Computed values

formula & symmetry & system & theory & remark & result & lab value \\
\hline
LaYCu2O4 & P2/m & - & DFT-HSE06 & - & calculated band gap 3.67 eV & - \\
wurtzite MgSe & P63mc & +2% biaxial strain in the (0001) plane & DFT-PBEsol & - & lowest optical phonon frequency at Γ (imaginary shown as negative) 58.07 cm-1; κ$_l$,avg (300 K) 17.68 W m⁻¹ K⁻¹; κ$_L$ perpendicular to c at room temperature 16.77 W m⁻¹ K⁻¹; c-axis component of the lattice thermal conductivity tensor at room temperature 19.48 W m⁻¹ K⁻¹; mean phonon thermal conductivity κ$_{ph}$ at room temperature, excluding phonon-isotope scattering 18.95 W m⁻¹ K⁻¹ & - \\
hexagonal InN & - & (0001) in-plane biaxial strain of -1.5% & DFT-PBEsol & - & θ$_D$^el 371.2 K & unstrained InN (P63mc): Debye temperature 660 K (298 K) \\
InBN$_2$ & No. 115 & +1% biaxial strain in (110), no Poisson relaxation & HSE06@PBE & - & calculated band gap 1.86 eV & - \\
3R-InCuO$_2$ & - & - & BLYP & - & bulk elastic modulus 106 GPa & - \\
Cs$_2$GeF$_6$ & No. 225 & - & DFT-PBEsol & without LO-TO splitting & top zone-centre optical mode 571 cm-1 & highest zone-centre phonon 614 cm⁻¹ (powder, Raman) \\
TiNbHfN$_3$ & No. 107 & - & DFT-r2SCAN & - & ρ$_{calc}$ 9.287 g/cm³; average nearest-neighbor distance ⟨d$_{NN}$⟩ 2.141 Å; length of lattice vector a 3.109 Å; c-axis lattice parameter 13.37 Å; average of the 6 shortest interatomic distances from the Nb site 2.225 Å & - \\
cubic GaSb & - & (001) in-plane biaxial strain of -2% & DFT-r2SCAN & - & atomic volume 28.2 Å3/atom & - \\
MoW$_2$ & No. 164 & - & DFT-r2SCAN & - & basal-plane ρλ 7.843 10⁻¹⁶ Ω m²; ρλ product along [001] 7.660 10⁻¹⁶ Ω m² & - \\
zinc-blende CdS & F-43m & -3.6% biaxial strain in the (001) plane & DFT-PBEsol & - & m$_e$* 0.11 m_0 & unstrained CdS (phase not stated): electron mass 0.2 m_e (isotropic) \\
TiTaSi & No. 156 & - & PET-OMAD-S (machine-learned potential) & without LO-TO splitting & top zone-centre optical mode 380 cm-1 & - \\
wurtzite ZnSe & No. 186 & - & MACE-MPA-0 (machine-learned potential) & - & ΔH$_f$ -0.73 eV per atom & ZnSe (F-43m): formation enthalpy -163 kJ/mol (298 K) \\